First-principles data

[DFT (LDA)] rhombohedral bismuth(0001) surface, 11.5 Å film: surface energy γ = 0.36 J/m² [observed: Bi (phase not stated): mean surface energy 0.55 J/m² (523 K, approximate value)]
[DFT-PBE] Sc₅AlN₆ in C2/m, Se replacing N (next to 6 Sc), 1 in 12: substitution energy = 3.30 eV
[DFT-PBE] Ca₄F₆BrCl in Pm (remark: doubtful: it includes the strain energy of another functional's geometry): formation energy = -3.46 eV atom⁻¹
[DFT-PBE] Au₂O₃ (gold(III) oxide) in Fdd2, (010) surface plane, 9.6 Å film: theoretical band-gap energy = 0.23 eV
[PBE+D3(BJ)] NbWS₃Te in P3m1, neutral missing W atom, 24-atom cell: density of states N(E) averaged over approximately E_F ± 0.4 eV = 0.803 states/eV per atom
[DFT-PBEsol] ordered PbS₀.₅Se₀.₅(100) surface in P4/nmm, 8.6 Å film: conduction band minimum below the vacuum level = 3.54 eV
[DFT-PBEsol] Pt₂Al₃ in P3̄m1, Ga replacing Al (11-fold site), under -0.8% of biaxial strain in the (0001) plane, 1 in 27: density of states N(E) averaged over approximately E_F ± 0.4 eV = 0.186 states/eV per atom
[DFT-r2SCAN] GeSn₂Si₃N₈ in Pm: arithmetic mean of the Voigt and Reuss shear moduli = 70.73 GPa, Young's modulus E in the Hill approximation = 188.2 GPa, highest phonon frequency at q = 0 for the cell used in the calculation = 1014 1/cm, ν_H = 0.331, hardness (Vickers, empirical estimate) = 10.68 GPa, aggregate compressional wave velocity V_P = 7.653 km s⁻¹
[DFT-r2SCAN] AlN (aluminum nitride), (110)-oriented slab, about 11 Å thick, with B for the outermost Al: IP = 6.71 eV
[PET-OMAD-S (machine-learned potential)] In₂BAs₃ in Imm2: formation energy = 0.02 eV atom⁻¹
[DFT-PBE] ordered W₀.₅Mo₀.₅Te₂ in C2/m, atomically thin sheet, 2 layers (remark: doubtful): direction-averaged hole mass m_h (harmonic mean) = 2.608 m₀
[r2SCAN+rVV10] Mo₃ReS₈ in Cm, atomically thin sheet, 1 layer (remark: doubtful: it includes the strain energy of another functional's geometry): formation energy = -0.82 eV atom⁻¹
[DFT-PBEsol] rock-salt BaTe in Fm-3m: volume per atom = 41.9 Å^3/atom [observed: volume 42.62 Å³/atom (diffraction)]
[PET-OMat-S (machine-learned potential)] MnFeCoNi in Pmm2: compression modulus = 120 GPa
[optB88-vdW] Ru₂Al₃ in I4/mmm: density of states N(E) averaged over approximately E_F ± 0.4 eV = 0.304 states/eV per atom
[DFT (LDA)] MgCu2ZrC2 in P4/mmm: density of states N(E) averaged over approximately E_F ± 0.4 eV = 0.440 states/eV per atom